DFT results

Task: estimate the OFR2 result for InB3Sb4 (space group Cm).
Answer: volume per atom 21.7 A^3/atom

Task: estimate the HSE06 result for Ba2SrCu3O6 (space group C2/m).
Answer: volume per atom 14.5 A^3/atom

Task: estimate the r2SCAN result for CuAg2Al3S6 (space group C2).
Answer: volume per atom 20.2 A^3/atom

In the lab, unstrained SeO2 (P42/mbc) shows a volume of 14.58 Å³/atom (139 K, diffraction).
Q: What does rVV10 give for beta-SeO2 (space group Pmc2_1) ((001) plane strained biaxially by +1.6%)?
A: The volume per atom is 14.8 A^3/atom.

Task: estimate the LDA result for AuPdSn (space group F-43m).
Answer: volume per atom 20.0 A^3/atom

Q: What does PET-OMat-S (machine-learned potential) give for Sc2In2YN5 (space group R3m)?
A: The volume per atom is 12.7 A^3/atom.

Task: estimate the HISS result for HfAu5 (space group P-62m).
Answer: volume per atom 17.8 A^3/atom

Experiment gives AgAl (R-3m) a volume of 17.18 Å³/atom (diffraction).
Q: What does PET-OMat-S (machine-learned potential) give for AgAl (space group Pnma)?
A: The volume per atom is 17.5 A^3/atom.

Task: estimate the vdW-DF3-opt2 result for YRuGa5 (space group P4/mmm).
Answer: volume per atom 18.1 A^3/atom

Q: What does HISS+SOC give for AgGe (space group Cmcm)?
A: The volume per atom is 18.3 A^3/atom.

Task: estimate the HSE06 result for Co3Ni (space group Pm-3m).
Answer: volume per atom 11.1 A^3/atom

Q: What does PET-OMAD-S+D3(BJ) (machine-learned potential) give for Mo3S3Se2Te (space group P3m1) (+1.6% uniaxial strain along [1-100])?
A: The volume per atom is 18.1 A^3/atom.

As measured, ZnSe (F-43m) has a volume of 22.76 Å³/atom (diffraction).
Q: What does vdW-DF-C09 give for zincblende ZnSe (space group F-43m)?
A: The volume per atom is 23.2 A^3/atom.

In experiments on PdTe2 (P-3m1), the volume is 23.90 Å³/atom (113 K, diffraction).
Task: estimate the r²SCAN+rVV10 result for merenskyite (PdTe2).
Answer: volume per atom 24.5 A^3/atom

Q: What does r2SCAN give for CuAg2C3N3SeS2 (space group Cm)?
A: The volume per atom is 21.5 A^3/atom.

Task: estimate the PBEsol result for RhNiSi4 (space group R-3m).
Answer: volume per atom 14.0 A^3/atom

Q: What does PBEsol give for B2AsSb (space group R3m) ((0001) plane strained biaxially by +2.4%)?
A: The volume per atom is 16.4 A^3/atom.

Q: What does HSE03 give for SrH2PbO2Br2 (space group Cm)?
A: The volume per atom is 20.0 A^3/atom.

Measurements on ZnO (P63mc) find a volume of 11.90 Å³/atom (298 K, diffraction).
Task: estimate the PBEsol result for ZnO (space group I4/m).
Answer: volume per atom 14.0 A^3/atom

Task: estimate the r2SCAN result for RuLiZn2 (space group P4/mmm).
Answer: volume per atom 13.2 A^3/atom

Q: What does HISS give for TiNi5P (space group P4/mmm)?
A: The volume per atom is 11.3 A^3/atom.

Task: estimate the PBEsol result for Zr6Al2P (space group P-62m).
Answer: volume per atom 19.9 A^3/atom

Q: What does r2SCAN give for CsLiS (space group R-3m)?
A: The volume per atom is 30.7 A^3/atom.

Q: What does PBEsol give for HgZn3STe3 (space group P3m1)?
A: The volume per atom is 27.2 A^3/atom.